DFT results

crystal, symmetry, case, theory, result, expt.
Pt2Al3, P-3m1, -, PBEsol, formation energy per atom -0.99 eV per atom, formation enthalpy -475 kJ/mol (quoted from the de Boer and Pretorius compilations)
SnSiGeC, "Pmm2, no. 25", -, PBE, volume per atom 18.5 Å³/atom, -
LaYTa2O8, "P2, no. 3", -, PBEsol, theoretical VBM–CBM gap 3.91 eV, -
HfZrN2, "P4/mmm, no. 123", -, AM05, volume per atom 11.6 Å³/atom, -
RbBr, "Pm-3m, no. 221", -, r²SCAN, theoretical minimum direct band gap 5.466 eV, "RbBr (rock salt, Fm-3m): band gap 7.2 eV (mostly low-temperature values)"
LiAgFeNi3O8, R3m, -, PBEsol, volume per atom 9.9 Å³/atom, -
hcp Pd, -, "(0001)-oriented surface, 6.8 Å film", PW91, DOS near EF (about ±0.2 eV) 2.396 states/eV per atom, -
Si, Ia-3, "(001) surface, 10.0 Å film, hydrogen-capped", HSE06, EA 3.67 eV, -